Simulation summary

Compound, Symmetry, Case, Method, Remark, Result, experimental value
In2Ga2PSb3, R3m, -, PET-OMAD-S (machine-learned potential), without LO-TO splitting, highest zone-center phonon 328 cm⁻¹, -
BaSrMgTeO6, F-43m, -, PBEsol, -, lattice constant a 8.015 Å; density 6.099 g/cm³; mean distance to the nearest neighbour 2.128 Å, -
WSeTe, -, free-standing 2D crystal, rev-vdW-DF2, -, electron effective mass 0.38 electron masses, -
ordered GaSe0.5S0.5, -, "free-standing 2D crystal, ε = +2% along the shortest lattice translation, zero transverse strain", revTPSS, doubtful, electron affinity 3.98 eV, -
InGaSb2, Pmmn, -, PBEsol, doubtful, longest distance from In to its first shell of neighbours 3.401 Å, -
ordered GeSe0.5S0.5, Pmc2_1, -, LDA, -, formation energy -0.26 eV per atom, -
MnCoC2O6, R-3, "(0001)-plane biaxial strain: -2.25%, cell clamped out of plane", PBE, doubtful, theoretical band gap 0.23 eV, -
CdHgSe2, P3m1, -, LDA, -, theoretical band gap 0.00 eV, -
Nb2W2Mo, C2/m, "biaxial ε∥ = -1%, (001) plane", PBE, -, density of states within about 0.2 eV of the Fermi level 0.510 states/eV per atom, -
HfTiCSi, Pmn21, -, SCAN, -, volume 14.2 Å³ per atom, -
KNa4MnO4, Pmn2_1, -, PBE+U, -, magnetic moment 0.40 μB per atom, -
AgNi, P4/mmm, +2.4% uniaxial strain along [001], CHGNet 0.3.0 (machine-learned potential), -, volume 14.5 Å³ per atom, -
MoSeS, P-3m1, -, PET-OMAD-S+D3(BJ) (machine-learned potential), -, volume 17.4 Å³ per atom, -
MgCo6Ge3Si3, P-6m2, "(0001)-plane biaxial strain: +2.4%, cell clamped out of plane", PBEsol, -, density of states within about 0.4 eV of the Fermi level 0.569 states/eV per atom, -
LaAg2, P6/mmm, at the lattice parameters of LaCu2, PBEsol, -, density of states within about 0.2 eV of the Fermi level 0.584 states/eV per atom; mean Fermi velocity 5.638 10⁵ m/s, -
Mg3Bi2, P-3m1, at the lattice parameters of Mg3Sb2, PET-OMat-S+D3(BJ) (machine-learned potential), -, elastic constant C44 24.53 GPa; Poisson's ratio (Hill average) 0.379; longitudinal speed of sound in a polycrystal 3.501 km/s; transverse speed of sound in a polycrystal 1.546 km/s; elastic Debye temperature 177.0 K, "unstrained Mg3Bi2 (P-3m1): longitudinal speed of sound = 3.12 km/s (polycrystal, resonant ultrasound spectroscopy), transverse speed of sound = 1.522 km/s (polycrystal, resonant ultrasound spectroscopy), Debye temperature = 175 K (single crystal, calorimetric, T^3 term of low-temperature heat capacity)"
Fe3Pt2Ni5, C2/m, "biaxial ε∥ = +4.5%, (001) plane", PBEsol, -, magnetic moment 1.24 μB per atom, -
Ti3Ni3Ge2Si, P-6, -, r2SCAN, -, volume 13.5 Å³ per atom, -
double perovskite Ba2CuWO6, -, -, PET-OMat-S (machine-learned potential), -, volume 14.1 Å³ per atom, volume = 13.37 Å³/atom (diffraction)
ordered BeSe0.75S0.25, P-43m, "(111)-plane biaxial strain: -3%, cell clamped out of plane", LDA, doubtful; without LO-TO splitting, highest zone-center phonon 706 cm⁻¹, -
Mg3ZnO4, R-3m, -, PBE+D4, -, theoretical smallest direct gap 3.296 eV, -
Mg2CuGeO4, Cm, uniaxial strain ∥ [001]: +1.5%, optB88-vdW, -, "density of states within about 0.2 eV of the Fermi level 0.316 states/eV per atom; energy relative to the unstrained cell 0.688 meV/atom; uniaxial stress, positive in tension 1.611 GPa", -
MoMg, Pm-3m, -, PBE, -, density of states within about 0.2 eV of the Fermi level 1.585 states/eV per atom; mean Fermi velocity 3.672 10⁵ m/s, -
ScN, P6_3/mmc, -, SevenNet-l3i5 (machine-learned potential), -, lowest optical phonon at the zone centre (negative if imaginary) 241.6 cm⁻¹, -